First-principles data

HSEsol gives zinc tin oxide (ZnSnO2) (space group Imma, #74) a theoretical minimum direct energy gap of 2.612 eV.

HSE06 gives ZrTi2Pt3Si3 (space group P3m1) (+2% biaxial strain in the (0001) plane) a theoretical minimum direct energy gap of 2.202 eV, a direction-averaged hole mass m_h (harmonic mean) of 0.577 m0, a strain energy of 13.71 meV per atom and an average in-plane stress (σ_xx + σ_yy)/2 (tensile > 0) of 6.331 GPa.

HSE06 gives HgCN2 (space group P21/c) a theoretical minimum direct energy gap of 3.213 eV and a median energy of optical transitions of 7.788 eV.

PBE0 gives magnesium sulfide (MgS) (space group P63mc, #186) a theoretical minimum direct energy gap of 5.278 eV.

DD-r2SCANH predicts that YAgMo2O8 (space group P-3m1) has a theoretical minimum direct energy gap of 6.587 eV.

evGW@r2SCAN predicts that Si3H12AlN (space group R3m, #160) has a theoretical minimum direct energy gap of 8.280 eV.

HSE06 predicts that Al5BNP3As2 (space group Pm, #6) (+2% biaxial strain parallel to (100)) has a theoretical minimum direct energy gap of 0.755 eV, a strain energy of 8.600 meV per atom and an average in-plane stress (σ_xx + σ_yy)/2 (tensile > 0) of 3.841 GPa.

r2SCANh gives silver cadmium gallium selenide (AgCd2GaSe4) (space group Cm, #8) a theoretical minimum direct energy gap of 0.627 eV. As measured, AgCd2GaSe4 (Pmn21) has a band gap of 1.7 eV (293 K, optical absorption edge).